Simulation summary

tetragonal Al5Mo3 (space group P4/mmm, #123) (cell parameters taken from Nb3Al5) was studied in DFT (LDA), where its theoretical energy band gap equals 0.00 eV.
rutile SnO2 (space group P42/mnm) (-3% biaxial strain in the (001) plane) was studied in AM05+SOC, where its theoretical energy band gap equals 1.21 eV. When unstrained SnO2 (rutile, P42/mnm) is measured, the band gap is 3.7 eV.
Within DFT-PBEsol, monoclinic ordered Sc0.75Ga0.25N (space group Cm, #8) is found to have a theoretical energy band gap of 1.21 eV.
Within PBE0, hexagonal ordered Si0.5Sn0.5 (space group P63mc, #186) (biaxial ε_∥ = +0.75%, (0001) plane) is found to have a theoretical energy band gap of 1.37 eV.
Within DFT-PBEsol, PbFI (space group P4/nmm) is found to have a theoretical energy band gap of 1.83 eV.
Within DFT-PBEsol, trigonal Bi2Mg3 is found to have a theoretical energy band gap of 0.00 eV. In the lab, Bi2Mg3 (amorphous) shows an optical gap of 0.26 eV (film, 85 K, as deposited, unannealed, optical absorption).
pyrite-type RuS2 (space group Pa-3, #205) was studied in DFT-PBE, where its theoretical energy band gap equals 0.58 eV. Experiment gives it a band gap of 1.4 eV (laurite, approximate value).
RuMoCSi (space group P3m1) was studied in DFT-r2SCAN, where its theoretical energy band gap equals 0.00 eV.
Within DFT (LDA), antifluorite Li2Se ((111) plane strained biaxially by +2%, remaining dimensions unchanged) is found to have a theoretical energy band gap of 2.77 eV.
Within LDA (VWN), cubic Cd2C (space group Fm-3m, #225) is found to have a theoretical energy band gap of 0.00 eV.
Within r2SCAN+SOC, hexagonal Ga2Y (space group P6/mmm, #191) (under 2 GPa pressure) is found to have a theoretical energy band gap of 0.00 eV. As measured, Ga2Y (C32, P6/mmm) at ambient pressure has a band gap of 0 eV (a metal, no gap).
Within GW (G₀W₀@PBE), half-Heusler BiNiSc is found to have a theoretical energy band gap of 0.59 eV.
ZnO (biaxial ε_∥ = +1.6%, (0001) plane) was studied in PBEsol+U, where its theoretical energy band gap equals 1.23 eV. As measured, unstrained ZnO (wurtzite, P63mc) has a band gap of 3.37 eV (bulk).
Within DFT-PBEsol, InP (under 4 GPa pressure) is found to have a theoretical energy band gap of 0.84 eV. Measurements on InP (F-43m) at ambient pressure find a band gap of 1.35 eV (300 K).
alpha-NiS (space group P63/mmc, #194) (under 10 GPa pressure) was studied in DFT-PBEsol, where its theoretical energy band gap equals 0.00 eV. Measurements on NiS (hexagonal NiAs-type, low-temperature phase, P63/mmc) at ambient pressure find a band gap of 0.15 eV (single crystal, optical reflectivity).
trigonal AlIn2N3 (space group P-3m1, #164) was studied in DFT-PBE, where its theoretical energy band gap equals 0.92 eV.